{"compound": "mu-Ta6Co7", "method": "Meep, on r2SCAN", "ER of the wire-grid polarizer (WGP) at 193 nm [dB]": 19.5, "wire grid polarizer transmission (193 nm) [%]": 32}
{"compound": "tetragonal Cu2GaAlSe4", "space_group": "I-4, no. 82", "method": "AMSET without the carriers' screening of phonons (r2SCAN's bands fitted to HSE06's, with spin-orbit coupling)", "relative contribution of polar optical phonons to hole scattering in the pure crystal at 900 K [%]": 95, "ratio of the maximum p-type power factor along the best axis to the worst-axis power factor at the same carrier concentration (AMSET, 900 K)": 1.2, "peak thermoelectric power factor (PF) for holes along the most favorable axis calculated with AMSET at 900 K [μW/(cm K²)]": 29.9, "p-type conductivity at p = 10¹⁹ cm⁻³ and 900 K (AMSET) [S/cm]": 18, "hole mobility at p = 10¹⁹ cm⁻³ and 900 K (AMSET) [cm²/Vs]": 12}
{"compound": "Sr3Ge2O7", "space_group": "I4/mmm", "system": "temperature: 600", "method": "Boltzmann equation in PET-MAD, on a structure that the potential relaxed and DFT didn't", "off-diagonal share of the lattice thermal conductivity at 600 K in an MLIP-based BTE calculation [%]": 18.14, "relative contribution of four-phonon processes to the scattering of heat-carrying modes at 600 K, from the Boltzmann transport equation with a machine-learned potential [%]": 9.8, "cutoff MFP giving half of the total lattice thermal conductivity at 600 K by the BTE with a machine-learned force field [nm]": 10.6, "a-axis lattice thermal conductivity at 600 K (BTE, machine-learned potential) [W/mK]": 4.56, "lattice thermal conductivity along the b axis at 600 K from the Boltzmann transport equation with a machine-learning potential [W/mK]": 4.56, "κ_L along c at 600 K (MLIP-BTE) [W/mK]": 2.79}
{"compound": "NaZn2InTe4", "space_group": "I-42m", "method": "strained cells' levels (r2SCAN, without spin-orbit coupling)", "hole deformation potential [eV]": 1.2}
{"compound": "monoclinic Ag2GaTe3", "space_group": "Cc, no. 9", "method": "HSE06", "computed electronic band gap [eV]": 0.00}
{"compound": "orthorhombic VMn2B4", "space_group": "Immm, no. 71", "method": "r²SCAN", "atomic volume [Å³/atom]": 8.2}
{"compound": "(102) tetragonal Mg3HgTe4 surface", "space_group": "I-42m, no. 121", "method": "r²SCAN", "surface formation energy [J/m2]": 0.32}
{"compound": "monoclinic MnIrS4", "space_group": "P2_1/c, no. 14", "method": "time-dependent r2SCAN", "energy of the dominant peak in the electron energy-loss spectrum from time-dependent DFT [eV]": 25.5}
{"compound": "cubic indium monotelluride", "space_group": "Pm-3m, no. 221", "method": "r2SCAN+rVV10, for the best-conducting or the mean polarisation", "remark": "above a zero of ε1 at 2.14 eV that is too damped to count", "first plasmon energy E_p (best-conducting or mean polarisation) [eV]": 14.05}
{"compound": "Hf3Ni2Si3", "space_group": "Cmcm", "method": "r2SCAN, for the best-conducting or the mean polarisation", "remark": "above a zero of ε1 at 0.92 eV that is too damped to count", "first plasmon energy E_p (best-conducting or mean polarisation) [eV]": 19.64}
{"compound": "monoclinic SbAsTe3", "space_group": "C2/m, no. 12", "method": "ensemble Monte Carlo (on r2SCAN's valleys corrected by HSE06)", "electron v_d (100 kV/cm) [10⁷ cm/s]": 0.46}
{"compound": "orthorhombic NaHf4N5", "space_group": "Immm, no. 71", "method": "r²SCAN", "modulus of rigidity [GPa]": 167, "elastic modulus (E) [GPa]": 402}
{"compound": "tetragonal CdIn2SnAs4", "space_group": "I-42m, no. 121", "method": "r2SCANh", "computed electronic band gap [eV]": 0.44}
{"compound": "cubic Zn4Te3S", "space_group": "P-43m, no. 215", "method": "r²SCAN", "atomic volume [Å³/atom]": 26.1}
{"compound": "tetragonal Zn2GeS4", "space_group": "I-42m, no. 121", "method": "r2SCAN+rVV10", "atomic volume [Å³/atom]": 20.8}
{"compound": "NaLuTi2O6", "space_group": "Pmn21", "method": "HSEsol", "magnetic moment per atom [μ_B/atom]": 0.00}
{"compound": "trigonal TbAlSi2", "space_group": "P-3m1, no. 164", "system": "gap: HSE06", "method": "an index that was given by hand", "remark": "with an index that was given by hand", "best focus (BF) difference between two pitches on the photomask [nm]": 11.7, "thickness giving an optical density (OD) of 3 at a wavelength of 193 nm [nm]": 46, "photomask dense-line image contrast [%]": 91.9, "refractive index n of the film at 193 nm": 1.20, "extinction coefficient k of the film at 193 nm": 2.38}
{"compound": "AlB2-type vanadium diboride", "method": "phonons alone in r2SCAN, at 300 K", "conduction-electron mean free path at 300 K calculated with r2SCAN plus any correction for spin-orbit interaction [nm]": 9.6, "phonon-limited electrical resistivity at 300 K [μΩ·cm]": 8.04, "measured": "resistivity 13 μΩ cm (295 K, handbook value)"}
{"compound": "rhombohedral Bi3InSe6", "space_group": "R3m, no. 160", "method": "HSE06", "computed electronic band gap [eV]": 0.97, "measured": "Bi1.5In0.5Se3 (alloy, R-3m): band gap 0.6 eV (film, optical)"}
{"compound": "cubic Ti2NbSn", "space_group": "Fm-3m, no. 225", "method": "r²SCAN", "computed electronic band gap [eV]": 0.00}
{"compound": "cubic VTc2Si", "space_group": "Fm-3m, no. 225", "method": "r²SCAN", "computed electronic band gap [eV]": 0.00}
{"compound": "tetragonal RbLiHgTe2", "space_group": "I-4m2, no. 119", "method": "r2SCAN+rVV10", "formation enthalpy [eV/atom]": -0.88}
{"compound": "stannite-type CuZn2GaS4", "method": "DD-r2SCANH with spin-orbit coupling", "computed electronic band gap [eV]": 2.97}
{"compound": "orthorhombic TmCo2Ga3", "space_group": "Cmcm, no. 63", "method": "r²SCAN", "mass per unit volume [g/cm3]": 9.01, "decomposition energy ΔE_d (compound minus competing phases) [meV/atom]": 45, "density of states at the Fermi energy [per eV per atom]": 0.48}
{"compound": "C15b ZrCu5", "method": "r²SCAN", "hyperbolic bandwidth [eV]": 0.00, "CIELAB chroma": 4, "lightness in CIE L*a*b* colour space": 81, "color coordinate a*": 3, "yellowness (b*)": 3, "smallest principal value of ħω_p [eV]": 4.07}
{"compound": "tetragonal MgZnSi2P4", "space_group": "I-4, no. 82", "method": "r2SCANh", "computed electronic band gap [eV]": 2.07}
{"compound": "MgBe2Te3", "space_group": "Cmc21", "system": "temperature: 300", "method": "r2SCAN+rVV10", "κ_L along c at 300 K (r2SCAN-BTE) [W/mK]": 17.89}
{"compound": "orthorhombic copper zinc silicon sulfide", "space_group": "Pmn2_1, no. 31", "system": "gap: HSE06, wavelength: 1550, thickness: 500", "method": "r2SCAN+rVV10", "computed Kane parameter E_p for the transition across the lowest direct bandgap [eV]": 0.71}
{"compound": "orthorhombic LiNb2O5", "space_group": "Cmcm, no. 63", "method": "HSE06", "magnetic moment per atom [μ_B/atom]": 0.00}
{"compound": "trigonal YAlTeO6", "space_group": "P-31c, no. 163", "method": "DD-RSH-CAM with spin-orbit coupling", "computed electronic band gap [eV]": 7.52}
{"compound": "monoclinic Na2CuFeO4", "space_group": "P2/m, no. 10", "method": "r2SCAN+U", "mass per unit volume [g/cm3]": 4.43, "decomposition energy ΔE_d (compound minus competing phases) [meV/atom]": 45, "density of states at the Fermi energy [per eV per atom]": 0.39}
{"compound": "Nb3AuZn", "space_group": "P213", "system": "(210) surface", "method": "r²SCAN", "E_vac − E_F [eV]": 3.93}